Simulation summary

Nb6VCr (space group I4/mmm)
functional: r2SCAN meta-GGA
absorption cross section per unit volume of a small sphere in water from 400 to 700 nm: 12 μm²/μm³
absorption cross section per unit volume of a small sphere in water from 700 to 1350 nm: 3.6 μm²/μm³

C₁₈H₂₂N₂O₁₀ (space group P-1)
functional: r2SCAN+rVV10
conduction-band effective mass at 18° to the b direction: 14 m_0

NiPd₁₄Sb (space group Amm2)
functional: r2SCAN meta-GGA
density of states at the Fermi level: 1.08 per eV per atom

CaMnSi (space group P4/nmm)
functional: r2SCAN meta-GGA
average volume per atom: 20.7 Å³/atom
expt.: volume 20.81 Å³/atom (diffraction)

Ta₁₂W (space group R-3m)
functional: r2SCAN meta-GGA
bare Drude plasma energy: 2.56 eV
minimum unscreened plasma energy over polarizations: 2.20 eV
lowest plasmon energy: 21.57 eV
solar absorptance αs (opaque): 39 %
daylight transmission at 10 nm thickness: 15 %
energy width ΔE of the hyperbolic window: 0.00 eV

AgSb2 (space group P21/c)
functional: r2SCAN+rVV10
n-type DOS effective mass: 0.48 m_0
conduction-band effective DOS at 300 K: 8.4e+18 cm^-3
energy difference between the first and second conduction bands: 0.00 eV
hole eff. mass: 0.30 m_0
hole density-of-states effective mass: 0.69 m_0
effective density of states in the valence band at 300 K: 1.4e+19 cm^-3

LiCaMnCl5 (space group C2/c)
functional: r2SCAN+U+rVV10
net magnetic moment μ: 0.00 μB per atom

Sc2Hf2C3 (space group C2/m)
functional: r2SCAN meta-GGA
electric field gradient Vzz at Sc: -3.60 ×10²¹ V/m²
(Vxx − Vyy)/Vzz at the Sc site: 0.01
size of the Sc NMR quadrupolar coupling CQ: 19.2 MHz
highest nuclear quadrupole resonance frequency of scandium: 4.11 MHz
electric field gradient Vzz at Hf: 28.7 ×10²¹ V/m²
(Vxx − Vyy)/Vzz at the Hf site: 0.06

TmAgGe (space group P-62m)
functional: r2SCAN meta-GGA
remark: metallic, and in good metals electrons carry most of the heat
Pugh's ductility index (B/G): 1.62
longitudinal sound velocity: 4.25 km s⁻¹
shear wave velocity: 2.47 km s⁻¹
average sound velocity: 2.74 km s⁻¹
θ_Debye: 301 K
κph,min: 0.70 W/mK

ordered Ba₁.₅Sr₀.₅Ge (space group Ibam)
functional: r2SCAN meta-GGA
electron mass parallel to the a-axis: 0.090 m_0
conduction-band effective mass along c: 0.10 m_0
electron m* (∥ b): 1.2 m_0

YZn₃Al (space group I4mm)
functional: r2SCAN meta-GGA
reflectance dip wavelength: 690 nm
reflectivity at the dip wavelength: 47 %

ScMnFeC₂ (space group I-4m2)
functional: HSE06 hybrid DFT
theoretical energy gap: 0.00 eV